DFT results

In experiments on CuTe (Pmmn), the formation enthalpy is -6 kcal/mol (298 K). When vulcanite CuTe (space group Pmmn) is calculated with LDA, the formation energy is 0.05 eV/atom.
When SnPb2CGe2 (space group P3m1) is calculated with PBE, the calculated band gap is 0.00 eV.
We ran r2SCAN+rVV10 on MoSSe (space group No. 156) and found that its volume is 19.3 Å³/atom.
Experiment gives HgTe (F-43m) at ambient pressure a volume of 34.01 Å³/atom (diffraction). When cinnabar mercuric telluride (at 0.5 GPa) is calculated with WC, the volume is 28.8 Å³/atom.
When Ti2NbVO8 (space group No. 8) is calculated with PET-OMat-S+D3(BJ) (machine-learned potential), the volume is 12.7 Å³/atom.
We ran PBE on MoCo3 (space group P-6m2) (on the lattice of MoRu3) and found that its mean distance to the nearest neighbour is 2.638 Å and its mean distance from the Co site to its 12 nearest neighbours is 2.706 Å.
We ran LDA on LaYAl2O6 (space group P-3m1) and found that its calculated band gap is 3.32 eV.
When Si3GeSn2 (space group Imm2) (-2% uniaxial strain along [010]) is calculated with PET-OMat-S (machine-learned potential), the volume is 25.4 Å³/atom.
We ran PBEsol on vacancy-ordered double perovskite rubidium hexachlorostannate (remark: doubtful) and found that its hole mass (harmonic mean over directions) is 1.416 m_e.
As measured, YTaO4 (M' monoclinic, P2/c) has a formation enthalpy of -2067 kJ/mol (powder, 298 K, oxide melt solution calorimetry with literature oxide enthalpies). We ran PBE on YTaO4 (space group P-4m2) (remark: doubtful: it includes the strain energy of another functional's geometry) and found that its formation energy is -3.07 eV/atom.
When Ga5AlAs6 (space group No. 156) (+2.4% biaxial strain in the (0001) plane, other dimensions held) is calculated with PW91 (remark: doubtful: the gap is so narrow that the bands may be inverted), the mean electron effective mass is 0.02 m_e.
We ran WC on niobium arsenide (NbAs) (space group No. 225) and found that its density of states within about 0.2 eV of the Fermi level is 0.919 states/eV per atom and its mean Fermi velocity is 5.179 10⁵ m/s.
When 1T-platinum diselenide (space group No. 164) is calculated with r2SCAN+rVV10, the density of states within about 0.2 eV of the Fermi level is 0.141 states/eV per atom, the shear modulus (Hill average) is 28.99 GPa, the Young's modulus (Hill average) is 71.15 GPa, the elastic constant C11 is 178.6 GPa, the elastic constant C12 is 57.47 GPa and the elastic constant C13 is 29.12 GPa.
As measured, unstrained VC (Fm-3m) has a density of 5.77 g/cm³ (specific gravity). When WC-type vanadium monocarbide (-1% biaxial strain in the (0001) plane) is calculated with PBEsol, the lattice constant a is 2.778 Å, the lattice constant c is 2.667 Å, the density is 5.865 g/cm³, the mean distance to the nearest neighbour is 2.086 Å, the shortest distance from C to its first shell of neighbours is 2.086 Å and the longest distance from C to its first shell of neighbours is 2.086 Å.
We ran PET-OMAD-S (machine-learned potential) on AgCuAl (space group P3m1) (+2.4% uniaxial strain along [0001], other dimensions held) and found that its energy relative to the unstrained cell is 5.308 meV/atom and its uniaxial stress, positive in tension is 4.718 GPa.
We ran r2SCAN on an atomically thin sheet of CoPd5Cl2 and found that its work function is 5.89 eV.
When GaInO3 (space group No. 160) is calculated with PBEsol, the density is 6.359 g/cm³, the mean distance to the nearest neighbour is 2.037 Å, the lattice constant a is 3.335 Å, the lattice constant c is 18.91 Å and the mean distance from the In site to its 5 nearest neighbours is 2.101 Å.
When TaWSSe3 (space group No. 156) (-0.75% biaxial strain in the (0001) plane) is calculated with optB88-vdW, the volume is 21.1 Å³/atom.
When CdSiO3 (P21/c) is measured, the band gap is 5.1 eV (powder, 10 K, synchrotron UV-VUV luminescence excitation edge). We ran HSE06@PBE on cadmium metasilicate (CdSiO3) (space group No. 12) and found that its calculated smallest direct gap is 3.776 eV.
When TaMoSe3Te (space group P3m1) is calculated with SCAN (remark: doubtful: it includes the strain energy of another functional's geometry), the formation energy is -0.57 eV/atom.
Experimentally, Ag (Fm-3m) at ambient pressure has a volume of 16.87 Å³/atom (diffraction). When 3C-elemental silver (at 6 GPa) is calculated with LAK, the volume is 18.1 Å³/atom.
When V (cubic, Im-3m) at ambient pressure is measured, the melting point is 1910 °C. We ran PBEsol on V (space group Im-3m) (at 6 GPa) and found that its density of states within about 0.2 eV of the Fermi level is 1.655 states/eV per atom, its mean Fermi velocity is 4.224 10⁵ m/s and its melting point is 2402 K.
We ran PBEsol on K3W4O12 (space group No. 229) and found that its density is 7.389 g/cm³, its mean distance to the nearest neighbour is 2.068 Å, its lattice constant a is 7.773 Å and its mean distance from the K site to its 12 nearest neighbours is 2.744 Å.
As measured, Nb2O5 (phase not stated) has a band gap of 3.4 eV (n-type). When niobia (Nb2O5) (space group No. 25) (+1% biaxial strain in the (010) plane) is calculated with PBE, the calculated band gap is 1.45 eV.
When MgZn2O3 (space group Cmc21) (Cmc21 order with 33% unlike pairs) is calculated with PBEsol, the volume is 11.9 Å³/atom.
In the lab, GaP (F-43m) shows a volume of 20.24 Å³/atom (diffraction). We ran BLYP+D3 on wurtzite gallium(III) phosphide (space group No. 186) and found that its volume is 21.5 Å³/atom.
When TiVGe4 (space group No. 22) is calculated with PET-OMat-S (machine-learned potential), the lowest optical phonon at the zone centre (negative if imaginary) is 94.91 cm⁻¹.
When Ta2CS (space group No. 166) is calculated with PBEsol, the elastic Debye temperature is 403.1 K.
We ran LDA on TaNb3S8 (space group P2/m) and found that its formation energy is -1.19 eV/atom.
When Ti4TaW3C4 (space group No. 8) (+1% biaxial strain in the (001) plane) is calculated with r2SCAN, the lattice constant a is 10.68 Å, the lattice constant b is 5.958 Å, the lattice constant c is 5.931 Å, the density is 10.40 g/cm³, the mean distance to the nearest neighbour is 2.106 Å and the shortest distance from C to its first shell of neighbours is 2.079 Å.
When Ag4SbAs (space group No. 99) (+3% uniaxial strain along [100]) is calculated with PBE, the lattice constant c is 6.730 Å, the density is 8.453 g/cm³, the mean distance to the nearest neighbour is 2.769 Å, the shortest distance from Sb to its first shell of neighbours is 2.748 Å, the longest distance from Sb to its first shell of neighbours is 3.031 Å and the mean transverse strain is -1.106 %.
In experiments on PbTe (Fm-3m), the smallest direct gap is 0.32 eV (rocksalt, 300 K, direct). When rock-salt lead(II) telluride (space group No. 225) is calculated with PBE0@PBE, the calculated smallest direct gap is 1.667 eV.